How well do first-principles methods describe SmB2C2 (P4/mbm)?

### Lattice constant c
| source | value | notes |
|---|---|---|
| expt. | 3.696 Å | polycrystal, powder X-ray diffraction |
| GGA-PBEsol | 3.706 Å | calculated |